Computed values

## WMoSSe₃ in P3m1, no. 156, -1% (0001) biaxial strain
GW (G₀W₀@PBE) results
calculated smallest valence-to-conduction band gap at the same k-point: 1.972 eV

## Ca₂ScVO₆ in I4/m, no. 87, -2% (001) biaxial strain
HSE06 results
calculated smallest valence-to-conduction band gap at the same k-point: 3.068 eV

## zinc-blende tin carbide
PBE0@PBE results
calculated smallest valence-to-conduction band gap at the same k-point: 2.146 eV

## Ba₂CeZrO₆ in P4/mmm, no. 123, uniaxially strained by -1.2% along [110]
PBEsol results
calculated smallest valence-to-conduction band gap at the same k-point: 2.428 eV

## InAlO₃ in Cm, no. 8
HSE06@PBE results
calculated smallest valence-to-conduction band gap at the same k-point: 3.760 eV

## InAlSb₂ in P3m1, no. 156, uniaxially strained by -1% along [11-20]
HSE06 results
calculated smallest valence-to-conduction band gap at the same k-point: 0.905 eV

## dicalcium silicate in P6₃mc, no. 186
PBE results
calculated smallest valence-to-conduction band gap at the same k-point: 3.335 eV

## BeZnS2 in P3m1, +3% biaxial strain in the (0001) plane
HSE06@PBE results
calculated smallest valence-to-conduction band gap at the same k-point: 4.188 eV

## AgPb4O4Cl, sheet, +1% biaxial strain in its plane
r2SCAN+rVV10 results
calculated smallest valence-to-conduction band gap at the same k-point: 3.185 eV

## Zn₂STe in P3m1, no. 156, uniaxially strained by -0.75% along [1-100]
HSE06@PBE results
calculated smallest valence-to-conduction band gap at the same k-point: 1.036 eV

## LiMnF₃ in R-3, no. 148, -1.5% (11-20) biaxial strain
B3LYP results
calculated smallest valence-to-conduction band gap at the same k-point: 5.764 eV
largest on-site spin moment: 4.593 Bohr magnetons

## wurtzite CdS in P63mc, +2.25% shear strain between [11-20] and [0001]
r2SCAN results
calculated smallest valence-to-conduction band gap at the same k-point: 1.608 eV
measured: unstrained CdS (P63mc): band gap = 2.4 eV (bulk)

## cubic strontium titanate in Pm-3m, no. 221, +2% (001) biaxial strain
PBE results
calculated smallest valence-to-conduction band gap at the same k-point: 2.158 eV
measured: unstrained SrTiO3 (perovskite, Pm-3m): smallest direct gap = 3.75 eV (ellipsometry)

## potassium bismuthide in Fm-3m, no. 225, pressure: 2 GPa
GW (G₀W₀@PBE) results
calculated smallest valence-to-conduction band gap at the same k-point: 1.323 eV

## tetragonal lead titanate, +1.6% (110) biaxial strain
PBEsol results
calculated smallest valence-to-conduction band gap at the same k-point: 2.438 eV

## AlB3N3P in P3m1
PBE+D3(BJ) results
calculated smallest valence-to-conduction band gap at the same k-point: 0.876 eV